Simulation summary

crystal & symmetry & case & theory & V/N [Å³/atom] & experiment \\
\hline
alpha-SnSe & Pnma & - & LDA & 26 & SnSe (Fm-3m): volume 27.27 Å³/atom (diffraction) \\
α-TiPd & - & - & LDA & 15 & TiPd (Pm-3m): volume 16.08 Å³/atom (diffraction) \\
Fr2AsOCl4F & I4mm, No. 107 & ε_[001] = -1.6%, uniaxial & r²SCAN & 30 & - \\
ScIrCoGa & F-43m, No. 216 & - & LAK & 15 & - \\